Simulation summary

Within SOGGA, PbSnGe₁₀ (Cm, monoclinic) is found to have a density of states within about 0.4 eV of the Fermi energy of 0.117 states/eV per atom and an excess enthalpy over a mechanical mixture of P3m1 SnGe₅ and P3m1 PbGe₅ of 1.212 meV atom⁻¹.
Within HSE06, PdFe₂Nb₃ (P4/mmm, tetragonal) is found to have a density of states within about 0.4 eV of the Fermi energy of 0.629 states/eV per atom, a spin polarization P close to the Fermi level of 20.06 % and a largest local spin magnetic moment μ_spin of 2.879 Bohr magnetons.
Within HSE06, FeMn₂Si₃ (Cmmm, orthorhombic) is found to have a density of states within about 0.4 eV of the Fermi energy of 0.252 states/eV per atom, a spin polarization P close to the Fermi level of 6.54 % and a largest local spin magnetic moment μ_spin of 2.766 Bohr magnetons.
Within PBEsol, TiPd2 (Fmmm) is found to have a density of states within about 0.4 eV of the Fermi energy of 0.643 states/eV per atom and an ω_max(Γ) of the simulation cell of 257.7 cm⁻¹.
Ag₂MgSr₃ (P4/mmm, tetragonal) was studied in PBEsol, where its density of states within about 0.4 eV of the Fermi energy equals 0.773 states/eV per atom and its ω_max(Γ) of the simulation cell equals 166.7 cm⁻¹.
WBiO4 (Pnc2) was studied in PBEsol, where its density of states within about 0.4 eV of the Fermi energy equals 0.337 states/eV per atom.
Within LAK, CdRuBa₂O₆ (C2/m, monoclinic) is found to have a density of states within about 0.4 eV of the Fermi energy of 0.360 states/eV per atom, a spin polarization P close to the Fermi level of 96.90 % and a largest local spin magnetic moment μ_spin of 1.553 Bohr magnetons.
CaGe (Cmcm, orthorhombic) was studied in HSE06, where its density of states within about 0.4 eV of the Fermi energy equals 0.321 states/eV per atom and its ω_max(Γ) of the simulation cell equals 222.8 cm⁻¹.
Within optB88-vdW, Al₃CuLa (Fmm2, orthorhombic) is found to have a density of states within about 0.4 eV of the Fermi energy of 0.312 states/eV per atom.
Al₂ZnZr (Cmmm, orthorhombic) was studied in r²SCAN, where its density of states within about 0.4 eV of the Fermi energy equals 0.248 states/eV per atom and its ω_max(Γ) of the simulation cell equals 348.9 cm⁻¹.
LaCuIn3 (Fmm2) was studied in HSE06, where its density of states within about 0.4 eV of the Fermi energy equals 0.266 states/eV per atom.
SnZrNbWS₈ (P-1, triclinic) was studied in PBEsol, where its density of states within about 0.4 eV of the Fermi energy equals 0.360 states/eV per atom, its shear modulus (VRH average) equals 27.80 GPa, its VRH-averaged elastic modulus E equals 66.31 GPa, its Poisson's ratio (Voigt–Reuss–Hill average) equals 0.193, its polycrystalline longitudinal elastic wave velocity v_l equals 3.906 km s⁻¹ and its v_t (polycrystal) equals 2.410 km s⁻¹.
VZrB₄ (P6/mmm, hexagonal) (superlattice period 1 + 1) was studied in r²SCAN, where its density of states within about 0.4 eV of the Fermi energy equals 0.316 states/eV per atom, its Drude ħω_p (rms average over x, y and z) equals 5.849 eV, its unscreened plasma energy in the basal plane equals 6.181 eV, its ħω_p,c equals 5.120 eV, its direction-averaged resistivity scaling figure of merit (ρ_0λ) equals 9.093 10⁻¹⁶ Ω m² and its (ρλ)_ab equals 8.201 10⁻¹⁶ Ω m².
Within vdW-DF-cx, Cu₃As₂O₈ (P-1, triclinic) (remark: not the ground state) is found to have a density of states within about 0.4 eV of the Fermi energy of 0.346 states/eV per atom, a spin polarization P close to the Fermi level of -1.72 % and a largest local spin magnetic moment μ_spin of 0.500 Bohr magnetons.
TaCuAl (Imma) was studied in r2SCAN+D3(BJ), where its density of states within about 0.4 eV of the Fermi energy equals 0.527 states/eV per atom.
PbSnPt₂ (P-6m2, hexagonal) was studied in LDA, where its density of states within about 0.4 eV of the Fermi energy equals 0.411 states/eV per atom and its excess enthalpy over a mechanical mixture of P63/mmc PtSn and P63/mmc PtPb equals 12.47 meV atom⁻¹.
Within LDA, ZrCu2Si2 (Fmmm) is found to have a density of states within about 0.4 eV of the Fermi energy of 0.242 states/eV per atom.
La4Rh4AgAu (C2/m) was studied in HSE06, where its density of states within about 0.4 eV of the Fermi energy equals 0.454 states/eV per atom.
Within r²SCAN, HgMg₆O₇ (I4/mmm, tetragonal) is found to have a density of states within about 0.4 eV of the Fermi energy of 0.025 states/eV per atom.
MnNi (P4/mmm) (on the lattice of MnCu) was studied in rMS-RPBEl, where its density of states within about 0.4 eV of the Fermi energy equals 0.833 states/eV per atom and its largest local spin magnetic moment μ_spin equals 3.722 Bohr magnetons.
Nb₂W₂Ge₃Si₅ (P4mm, tetragonal) was studied in PBEsol, where its density of states within about 0.4 eV of the Fermi energy equals 0.268 states/eV per atom, its shear modulus (VRH average) equals 150.7 GPa, its VRH-averaged elastic modulus E equals 359.0 GPa, its c11 equals 422.4 GPa, its c12 equals 40.80 GPa and its c13 equals 97.40 GPa.
FeMnZrP₂ (F222, orthorhombic) was studied in PBEsol, where its density of states within about 0.4 eV of the Fermi energy equals 0.670 states/eV per atom.
FeVO₄ (iron orthovanadate) (F222, orthorhombic) (lattice fixed to that of FeNbO₄) was studied in rev-vdW-DF2, where its density of states within about 0.4 eV of the Fermi energy equals 0.284 states/eV per atom and its largest local spin magnetic moment μ_spin equals 3.699 Bohr magnetons. Experiment gives unstrained FeVO4 (P-1) an ordered moment of 4.51 μB (for Fe, the largest of three sites, along the ellipse's major axis, at 2 K, by neutron diffraction).
Within optB86b-vdW, Si5GeP8 (R-3m) is found to have a density of states within about 0.4 eV of the Fermi energy of 0.378 states/eV per atom.